SrCaTiSnO$_6$ (Pmmm, no. 47)
functional: MACE-MPA-0 (machine-learned potential)
volume per atom: 12.8 Å³/atom

Nd-Mn-Pt compound Nd$_3$MnPt$_5$ (R$\bar{3}$, no. 148)
functional: GGA-PBE
volume per atom: 21.1 Å³/atom

In$_2$GaAlO$_6$ (indium gallium aluminum oxide) (Cm, no. 8), +1.5% biaxial strain in the (001) plane
functional: MACE-MPA-0 (machine-learned potential)
volume per atom: 12.2 Å³/atom

Li$_2$MnV$_3$O$_8$ (lithium manganese vanadium oxide) (R3m, no. 160)
functional: LAK
highest spin moment of any atom: 4.279 μ_B

HfSnO$_4$ (hafnium tin oxide) (P2$_1$/m, no. 11)
functional: GGA-PBE
m$_e$*: 0.43 m_0

Si$_4$CGe$_3$ (Amm2, no. 38)
functional: GGA-PBEsol
density of electronic states g(E) within roughly 0.2 eV on either side of the Fermi level: 0.125 states/eV per atom

Ag$_2$GaAlS$_4$ (silver gallium aluminum sulfide) (Ama2, no. 40)
functional: GGA-PBEsol
enthalpy of formation: -0.56 eV atom⁻¹

AgPbAs (P42/mmc)
functional: GGA-PBEsol
density of electronic states g(E) within roughly 0.2 eV on either side of the Fermi level: 0.262 states/eV per atom

Co-Ni-Au-Sn compound CoNiAu$_2$Sn$_4$ (P2/m, no. 10), +3% biaxial strain in the (100) plane
functional: PET-OMat-S (machine-learned potential)
E$_{strained}$ − E$_{unstrained}$: 16.26 meV/atom
average in-plane stress (tensile positive): 4.250 GPa

Ag-In-Bi compound AgInBi$_2$ (Immm, no. 71)
functional: GGA-PBE
volume per atom: 28.7 Å³/atom

YScN$_2$ (yttrium scandium nitride) (I4$_1$/amd, no. 141)
functional: LDA
volume per atom: 12.5 Å³/atom

AlN (F-43m)
functional: GGA-PBE
volume per atom: 10.7 Å³/atom
measured: AlN (P63mc): volume = 10.43 Å³/atom (diffraction)